Computed values

[r²SCAN+rVV10] MoS2TaTe2 (space group P3m1, No. 156), under 2 GPa: density of states within about 0.2 eV of the Fermi level = 0.587 states/eV per atom
[PET-MAD-S 1.6 (machine-learned potential)] AsNa3Se3 (space group P213, No. 198), (001) biaxial strain, ε = -1.2%: energy relative to the unstrained cell = 0.901 meV/atom, mean in-plane stress, positive in tension = -0.492 GPa
[r2SCAN] Li2SbNbO6 (space group R-3), +1% uniaxial strain along [11-20] (remark: doubtful): electron effective mass = 0.72 electron masses
[PBEsol] NbPdSi2 (space group Pmma, No. 51): density of states within about 0.2 eV of the Fermi level = 0.430 states/eV per atom
[PBE] Fe2Mn2Ni5Pt (space group P4mm, No. 99), ε = +1% along [001], all other strain components zero: mean distance to the nearest neighbour = 2.543 Å, shortest distance from Pt to its first shell of neighbours = 2.655 Å, longest distance from Pt to its first shell of neighbours = 2.677 Å
[r2SCAN] HfN3NbZr (space group P3m1, No. 156), (0001) in-plane biaxial strain of +2.4%, no out-of-plane cell relaxation: density of states within about 0.2 eV of the Fermi level = 0.348 states/eV per atom, energy relative to the unstrained cell = 24.43 meV/atom, mean in-plane stress, positive in tension = 13.79 GPa
[r2SCAN] GePb (space group P63mc, No. 186), (11-20) biaxial strain, ε = +1.5%: lattice constant a = 4.509 Å, lattice constant c = 7.465 Å, density = 7.159 g/cm³, mean distance to the nearest neighbour = 2.752 Å, shortest distance from Pb to its first shell of neighbours = 2.752 Å, longest distance from Pb to its first shell of neighbours = 2.785 Å
[PBEsol] Cu3S2Se2Ta (space group Cmm2, No. 35), (001) biaxial strain, ε = +1%: volume = 21.3 Å³ per atom
[PBEsol] MoSe6Te2W3, ultrathin sheet, +2% in-plane uniaxial strain perpendicular to the shortest lattice vector: transverse strain in the plane = -0.324 %
[LDA] C2GePb3 (space group P3m1, No. 156): density of states within about 0.4 eV of the Fermi level = 0.229 states/eV per atom
[PBEsol] GeBi2Se2Te2 (space group I-4m2): volume = 30.1 Å³ per atom
[PBE0] cubic Cs3Sb, under 0.5 GPa: calculated band gap = 2.09 eV; vs observed: Cs3Sb (DO3, Fm-3m) at ambient pressure: band gap = 1.6 eV
[GLLB-SC] RbAgO (space group I4/mmm), -1% biaxial strain in the (100) plane (remark: doubtful): hole mass (harmonic mean over directions) = 3.663 m_e
[PBEsol] Cl6CsGeNa (space group F-43m, No. 216): shear modulus (Hill average) = 7.73 GPa, Young's modulus (Hill average) = 20.04 GPa, elastic constant C11 = 30.62 GPa, elastic constant C12 = 9.28 GPa, elastic constant C44 = 6.22 GPa
[PBE] Al3La2LuO9 (space group Cmmm, No. 65), under 6 GPa: volume = 10.4 Å³ per atom
[RPBE] NaSbSeTe, ultrathin sheet, uniaxial strain ε_xx = -1.2%, x ∥ shortest lattice vector: ionization energy = 4.81 eV
[PBEsol] stishovite (O2Si), ε_[110] = -2.4%, uniaxial: lattice constant a = 4.141 Å, lattice constant c = 2.702 Å, density = 4.308 g/cm³, mean distance to the nearest neighbour = 1.767 Å, shortest distance from Si to its first shell of neighbours = 1.761 Å, longest distance from Si to its first shell of neighbours = 1.806 Å; vs observed: unstrained O2Si (P42/mnm): a = 4.179, c = 2.665 Å (powder); unstrained O2Si (stishovite, P42/mnm): density = 4.28 g/cm³ (ambient conditions)
[PBE] As2Se3V3 (space group P-62m, No. 189): density of states within about 0.2 eV of the Fermi level = 0.671 states/eV per atom, spin polarisation near the Fermi level = 43.57 %, largest spin moment on one atom = 1.174 μB
[PBE+D3(BJ)] MoS6Te2W3 (space group Pm, No. 6), (001) in-plane biaxial strain of +1.5%, no out-of-plane cell relaxation: calculated smallest direct gap = 1.295 eV
[SevenNet-l3i5 (machine-learned potential)] Ba2RuTaO6 (space group P4/mmm): bulk modulus = 161 GPa
[revPBE] O4SiTi (space group P2, No. 3), ε = +1.6% along [010], all other strain components zero: calculated smallest direct gap = 4.039 eV
[PBEsol0] AsBiO6Ru2 (space group R3, No. 146), under 6 GPa: calculated band gap = 0.00 eV
[HSE06] Br2ClCuNa2 (space group P3m1, No. 156): calculated band gap = 3.39 eV
[r2SCAN] Al6N5P (space group P3m1, No. 156): density = 3.108 g/cm³, mean distance to the nearest neighbour = 1.925 Å, lattice constant a = 3.208 Å, lattice constant c = 15.76 Å, mean distance from the Al site to its first shell of neighbours = 1.923 Å